DFT results

PBEsol predicts that caesium silver bismuth chloride double perovskite [Fm-3m] has a theoretical electronic band gap of 1.59 eV. In the lab, it shows a band gap of 2.77 eV (elpasolite (double perovskite), powder, indirect).

LAK gives palladium a theoretical electronic band gap of 0.00 eV. Experimentally, it has a band gap of 0 eV (a metal, no gap).

GW (G0W0 from PBE) gives wurtzite AlN [P63mc] (at 10 GPa) a theoretical electronic band gap of 6.24 eV. As measured, AlN (P63mc) at ambient pressure has a band gap of 6.0 eV (direct).

PBEsol predicts that SrCd2P2 [P-3m1] has a theoretical electronic band gap of 0.78 eV. In experiments on it, the band gap is 1.29 eV (a direct gap, at 298 K, by photoluminescence, on a powder).

GW (G0W0 from PBE) predicts that rock-salt potassium bromide has a theoretical electronic band gap of 7.11 eV. Measurements on it find a band gap of 7.4 eV.

r2SCAN predicts that dipotassium sulfide [Fm-3m] has a theoretical electronic band gap of 2.76 eV.

r2SCAN predicts that rhombohedral sodium azide (started as R3m) has a theoretical electronic band gap of 4.43 eV.

GW (G0W0 from PBE) gives trimagnesium diantimonide [P-3m1] (-1.5% uniaxial strain along [11-20]) a theoretical electronic band gap of 0.48 eV. In the lab, unstrained Mg3Sb2 (hexagonal, P-3m1) shows a band gap of 0.82 eV.

LDA gives VNi2 [Immm] (on the lattice of VPt2) a theoretical electronic band gap of 0.00 eV.

r²SCAN0 gives SrMg2Bi2 [P-3m1] a theoretical electronic band gap of 2.16 eV.

PBEsol predicts that GaBP2 [P3m1] has a theoretical electronic band gap of 0.24 eV.

HSE06@PBE predicts that zinc(II) selenide (-2% uniaxial strain along [001]) has a theoretical electronic band gap of 2.32 eV. When unstrained ZnSe (F-43m) is measured, the band gap is 2.6 eV (0 K).